Computed values

According to r2SCAN+D3(BJ)-ATM, C4H5IN2O (P-1, no. 2) (-4.5% biaxial strain in the (010) plane, other dimensions held) (remark: doubtful) has an electron band mass of 1.44 m0.

At the DFT-PBEsol level, CoTa8 (I4/mmm, no. 139) (remark: without LO-TO splitting) shows an ω_max(Γ) of 182 cm-1.

According to DFT-HSE06, AgF6Na2Tl (R3, no. 146) (-3% biaxial strain in the (11-20) plane) has a calculated energy band gap of 2.88 eV.

According to MACE-MPA-0 (machine-learned potential), CdMg6Rh8Zn (Cmmm, no. 65) has a heat of formation of -0.42 eV per atom.

According to GLLB-SC, FeGa3 (iron trigallide) (P42/mnm, no. 136) (+2.25% shear strain between [100] and [001]) has a calculated energy band gap of 0.76 eV.

According to EAM (force field), Ti3Co2Cu (P4/mmm) has a lowest optical-branch frequency at the BZ center (negative for an imaginary mode) of 127.7 cm-1.

According to GFN1-xTB (tight binding), Pt2SSe5Ti (P3m1, no. 156) (+2% biaxial strain in the (0001) plane) (remark: doubtful: it relaxed to a cell whose proportions differ from the given one's by over 8%) has a mean density of states in a window of roughly ±0.2 eV centred on E_F of 1.215 states/eV per atom, a total energy per atom referenced to zero strain of 4.565 meV per atom and a ⟨σ_∥⟩ (tension positive) of 1.970 GPa.

According to DFT-PBEsol, AlCa2Pt2 (Immm, no. 71) (-0.75% uniaxial strain along [001]) has a cell volume per atom of 20.8 Å3/atom.

At the HSE06+D3 level, CO2 (carbon dioxide) (Pbcn, no. 60) (at 3 GPa) shows an electron band mass of 0.72 m0.

According to DFT-r2SCAN, Au4In3Sb2Sn3 (R3m, no. 160) (+1% biaxial strain in the (0001) plane, other dimensions held) has an average nearest-neighbour interatomic distance of 2.884 Å, a shortest bond length from In to its first coordination sphere of 2.833 Å and a longest center-to-vertex distance in the In coordination polyhedron of 3.447 Å.

At the DFT-HSE06 level, Cu2HgGeTe4 (Aem2) shows a mean density of states in a window of roughly ±0.4 eV centred on E_F of 0.159 states/eV per atom.

According to DFT-HSE06, Hf3Pb2 (P4/mbm, no. 127) has a mean density of states in a window of roughly ±0.2 eV centred on E_F of 0.538 states/eV per atom.

At the DFT-r2SCAN level, Bi2Ge2Te5 (Cm, no. 8) shows a calculated minimum direct band gap of 0.440 eV.

At the Stillinger-Weber (force field) level, Cd6S2SeTe3 (Cm, no. 8) (+1% biaxial strain in the (001) plane) shows a cell volume per atom of 30.0 Å3/atom.

At the DFT-HSE06 level, MnTaNb (P3m1) (on the lattice of TiTaNb) shows a calculated energy band gap of 0.00 eV.

At the DFT-r2SCAN level, Cr5Fe3Mn3Si5 (R3m, no. 160) (-1.5% biaxial strain in the (0001) plane) (remark: doubtful) shows a unit cell dimension a of 7.990 Å, a lattice parameter c of 10.04 Å, a volumetric mass density of 6.578 g cm⁻³, an average nearest-neighbour interatomic distance of 2.415 Å, a shortest bond length from Si to its first coordination sphere of 2.352 Å and a longest center-to-vertex distance in the Si coordination polyhedron of 2.912 Å.

According to DFT-r2SCAN, GaGd4Hg2Pt (Pmmm, no. 47) has a magnetic moment of 3.69 μB per atom.

At the TPSS level, AgAuPt6 (P4/mmm, no. 123) (+3% biaxial strain in the (001) plane) shows a mean density of states in a window of roughly ±0.2 eV centred on E_F of 0.933 states/eV per atom.

According to PET-MAD-S 1.6 (machine-learned potential), MgRuGa (Amm2) has a cell volume per atom of 14.7 Å3/atom.

According to DFT-HSE06, H6FeO3F3 (R3m) (remark: not the ground state; doubtful: the result may have an error that comes from the set-up or the analysis) has a median photon energy of the optical transitions of 15.39 eV.

According to DFT-PBEsol, Ni2B3 (P63/mmc) has a cell volume per atom of 8.2 Å3/atom.

At the DFT-PBEsol level, Cd5S4Se (I4/m, no. 87) (-2% uniaxial strain along [001]) shows a total energy per atom referenced to zero strain of 3.246 meV per atom and a uniaxial stress (+ tensile, − compressive) of -2.553 GPa.

At the vdW-DF2 level, Ag2BiLaO2Se2 (P4mm, no. 99) shows a cell volume per atom of 22.3 Å3/atom.

According to HSE12, Co6PtGe4 (P3m1) has a calculated energy band gap of 0.00 eV.

According to r2SCAN+D3(BJ), C6HF2N3O6 (C2, no. 5) (at 1.5 GPa) has an electron band mass of 4.16 m0.

According to rev-vdW-DF2, L12 AgCu3 (Pm-3m, no. 221) has a cell volume per atom of 13.2 Å3/atom.

As measured, unstrained PdS (tetragonal PdS, P42/m) has a highest zone-centre phonon of 400.1 cm⁻¹ (ceramic, 10 K, Raman scattering). At the DFT-r2SCAN level, PdS (palladium(II) sulfide) (P63/mmc, no. 194) (+2% biaxial strain in the (0001) plane) (remark: without LO-TO splitting) shows an ω_max(Γ) of 209 cm-1.

According to DFT-PBEsol, B-tantala has an electron band mass of 1.75 m0.

According to DFT-r2SCAN, CsI2KO12Ti2 (C2, no. 5) (+1.6% biaxial strain in the (001) plane) has a cell volume per atom of 16.8 Å3/atom.

According to GW (G₀W₀@PBEsol), Ge2O8SiSn (Pmmm, no. 47) has a calculated minimum direct band gap of 3.772 eV.

At the DFT-PBEsol level, CsCdCO3H (P-6m2, no. 187) (remark: doubtful) shows a hole conductivity effective mass (directional harmonic mean) of 3.563 m0.

According to r2SCAN+rVV10, C12H28NiP2Se4 (P21/c, no. 14) (remark: doubtful) has a hole conductivity effective mass (directional harmonic mean) of 8.851 m0.